Simulation summary

Mn6GaSn2Si3 (space group Cmmm, #65) (at 16 GPa) was studied in DFT-PBEsol, where its magnetization M equals 0.43 Bohr magnetons per atom.

Within DFT-r2SCAN, alpha-cristobalite SiO2 is found to have a bulk modulus of 14 GPa. In the lab, it shows a bulk modulus of 16.4 GPa (α-cristobalite, 298 K, adiabatic).

TaW3 (space group Immm) (-1% biaxial strain in the (001) plane) was studied in DFT-PBEsol, where its softest optical mode frequency at q = 0 (negative if unstable) equals 142.9 cm-1.

Within PBEsol+SOC, Co2FeAl (space group Fm-3m) (-3% biaxial strain in the (001) plane, other dimensions held) is found to have a near-Fermi-level density of states (DOS, window half-width ≈ 0.2 eV) of 0.356 states/eV per atom, a largest atomic spin magnetic moment of 2.634 μ_B and a maximum absolute local orbital moment of 0.048 μ_B. Experiment gives CoFe0.5Al0.5 (Pm-3m) an ordered moment of 2.68 μB (film, 10 nm, for Fe, 300 K, XMCD sum rules).

Sr2CdS3 (space group Immm) was studied in r²SCAN+D3(BJ), where its softest optical mode frequency at q = 0 (negative if unstable) equals -53.19 cm-1, its mean electronic dielectric constant ε∞ equals 5.250 and its polarization-averaged long-wavelength refractive index equals 2.291.

CuAgHgGeS3Te (space group P1, #1) was studied in PET-OMat-S (machine-learned potential), where its cell volume per atom equals 24.1 A^3/atom.

WNi6Zn (space group P4/mmm, #123) (+1% biaxial strain in the (001) plane) was studied in PET-OMat-S (machine-learned potential), where its softest optical mode frequency at q = 0 (negative if unstable) equals 128.4 cm-1.

Within r²SCAN+D3(BJ)-ATM, β-BaHfP2O8 is found to have a heat of formation of -3.12 eV per atom.

Within MEAM (force field), Mn2Fe3 (space group C2/m, #12) is found to have a bulk modulus of 150 GPa. As measured, Mn2Fe3 (alloy, Fm-3m) has a bulk modulus of 123 GPa (293 K, ultrasonic pulse-echo overlap).

ordered Ge0.4Sn0.6 (space group R3m, #160) (+4.5% biaxial strain in the (0001) plane) was studied in PET-OMAD-S (machine-learned potential), where its cell volume per atom equals 31.6 A^3/atom.

Within r²SCAN+rVV10, MgMnGe (space group P4/nmm) is found to have a near-Fermi-level density of states (DOS, window half-width ≈ 0.4 eV) of 0.487 states/eV per atom, a spin polarization ratio near the Fermi energy of -15.37 % and a largest atomic spin magnetic moment of 3.607 μ_B. In the lab, it shows an ordered moment of 3.3 μB (powder, for Mn, 2 K, neutron diffraction).

Within DFT-r2SCAN, ordered Ge0.875Si0.125 (space group Cm, #8) (+4.5% shear strain between [100] and [010]) (remark: without LO-TO splitting) is found to have a maximum zone-center phonon frequency (no LO-TO splitting) of 394 cm-1.

CsBaAs (space group P4/nmm, #129) was studied in DFT (LDA) (remark: doubtful: it includes the strain energy of another functional's geometry), where its heat of formation equals -0.76 eV per atom.

Sn3PtS4Se2Te2 (space group P1, #1) was studied in PET-OMat-S+D3(BJ) (machine-learned potential), where its cell volume per atom equals 23.9 A^3/atom.

ordered Sn0.25Ge0.125Si0.625 (space group P-42m, #111) (+1.5% uniaxial strain along [110]) was studied in DFT-HSE06, where its theoretical direct gap Eg,dir equals 0.785 eV.

ZnSiO3 (space group Amm2, #38) (on the lattice of ZnGeO3) was studied in revTPSS, where its theoretical bandgap equals 2.70 eV.